Simulation summary

With r²SCAN+D3(BJ), we obtain for Rb₂CdZrO₄ (I-4, tetragonal) a calculated bandgap of 3.3 eV.
Calculations on scandium(III) selenide (Immm, orthorhombic) (+1% uniaxial deformation along [010]) with PBEsol yield a calculated bandgap of 0.4 eV. Experimentally, unstrained Sc2Se3 (Fddd) has a band gap of 2.13 eV.
With HSE12, we obtain for Hf₃ZrS₈ (P2/m, monoclinic) a calculated bandgap of 1.6 eV.
Calculations on Hf₃PbO₈ (P-43m, cubic) with r²SCANh yield a calculated bandgap of 3.7 eV.
Calculations on LaBrI2 (Cmcm) (-1.5% biaxial strain in the (010) plane) with B3PW91 yield a calculated bandgap of 3.6 eV.
With HSE06, we obtain for BiSb₃SeTe₅ (Cm, monoclinic) a calculated bandgap of 0.4 eV.
With HSE06, we obtain for HZO (Cmmm, orthorhombic) a calculated bandgap of 5.3 eV.
With PBEsol, we obtain for Cu₂CdIn₂Se₃S₂ (Cm, monoclinic) (remark: doubtful: the gap is so narrow that the bands may be crossed or inverted) a calculated bandgap of 0.1 eV.
With HISS+SOC, we obtain for Na₂CaHfTe₄ (P2/m, monoclinic) (ε_biax = -0.8% in the (001) plane) a calculated bandgap of 0.9 eV.
Calculations on 4H-tin disulfide (under +3.6% shear between [0001] and [1-100]) with HSE06+D3 yield a calculated bandgap of 2.3 eV. Experimentally, unstrained SnS2 (4-layer polytype, P63mc) has a band gap of 2.22 eV (optical absorption).
Calculations on IrOI₂ (Immm, orthorhombic) with HSE12s yield a calculated bandgap of 0.0 eV.
Calculations on AuCoSe₂ (P6₃/mmc, hexagonal) with HSE06 (remark: doubtful) yield a calculated bandgap of 0.6 eV.
With HSE06, we obtain for PbReF₆ (R-3, rhombohedral) a calculated bandgap of 3.9 eV.
Calculations on C54 TiSi2 (Fddd) with LDA yield a calculated bandgap of 0.0 eV. When TiSi2 (Fddd) is measured, the band gap is 0 eV (face-centred orthorhombic, a metal, no gap).
Calculations on MgCa₂F₆ (P-31m, trigonal) (-3% uniaxial deformation along [0001]) with HSE06 yield a calculated bandgap of 9.0 eV.
With r²SCAN-L, we obtain for TaIrRhIn (I-4m2, tetragonal) a calculated bandgap of 0.0 eV.
Calculations on InAl₃P₂As₂ (Cm, monoclinic) with HSEsol yield a calculated bandgap of 2.1 eV.
With OFR2, we obtain for TiMo3S4Te4 (P3m1) (-0.5% uniaxial strain along [11-20]) a calculated bandgap of 0.0 eV.
Calculations on Sc₂Ni₂Si (Immm, orthorhombic) (ε_biax = -1.5% in the (001) plane) with r2SCAN yield a calculated bandgap of 0.0 eV.
Calculations on CaAu₂InS₄ (I-42m, tetragonal) with HSEsol yield a calculated bandgap of 0.0 eV.
Calculations on AlNbO4 (P2/c) with r2SCAN yield a calculated bandgap of 3.7 eV.
With mBEEF, we obtain for Ta₃Cu₂ (I4/mmm, tetragonal) (constrained to the V₃Cu₂ lattice) a calculated bandgap of 0.0 eV.
With GW (G0W0@r²SCAN), we obtain for CsLi2Cl2I (P21/m) a calculated bandgap of 7.5 eV.
Calculations on CaCu₂SiS₄ (I-42m, tetragonal) (+0.8% uniaxial deformation along [100]) with GW (G0W0@r²SCAN) yield a calculated bandgap of 2.7 eV.
With B1WC, we obtain for CuAu-ordered silver indium selenide a calculated bandgap of 0.7 eV. Experimentally, AgInSe2 (chalcopyrite, I-42d) has a band gap of 1.23 eV (200 K, optical absorption).
With rVV10, we obtain for SnNbS₃Se (P3m1, trigonal) a calculated bandgap of 0.0 eV.
Calculations on CaCdSe₂ (R-3m, rhombohedral) with WC yield a calculated bandgap of 1.4 eV.
With optB88-vdW, we obtain for SrZnF₅ (C2/c, monoclinic) a calculated bandgap of 0.0 eV.
Calculations on IrSbTe (P2₁3, cubic) with r2SCAN yield a calculated bandgap of 0.9 eV.
Calculations on MgAu₂ZnAl (P3m1, trigonal) with AM05 yield a calculated bandgap of 0.0 eV.
Calculations on TiRh₂Zn (Fm-3m, cubic) with rev-vdW-DF2 yield a calculated bandgap of 0.0 eV.
Calculations on In₂Al₃As₃P₂ (R3m, rhombohedral) (ε_biax = +0.5% in the (0001) plane) with RS-DDH yield a calculated bandgap of 2.0 eV.